DFT results

- MgZn₂ (space group C2/c), +1% equibiaxial strain in (001): PET-OMAD-S (machine-learned potential) atomic volume 16.2 Å3/atom; vs measured: unstrained MgZn2 (P63/mmc): volume 16.23 Å³/atom (diffraction)
- beta-Y₂NCl₃ (space group C2/m): r2SCAN shortest N–neighbor distance in the first coordination shell 2.235 Å, maximum first-shell N–neighbour separation r_max 2.290 Å
- CoRu₂Ni₂ (space group I4mm): PBEsol density 10.84 g/cc, mean nearest-neighbour distance 2.509 Å, lattice parameter a 2.558 Å, lattice parameter c 17.73 Å, average Ru-site bond length (12 nearest neighbors) 2.550 Å
- HfNb₃O₈ (space group R3̄m), +2% equibiaxial strain in (0001): r2SCAN mean density of states in a window of roughly ±0.4 eV centred on E_F 0.619 states/eV per atom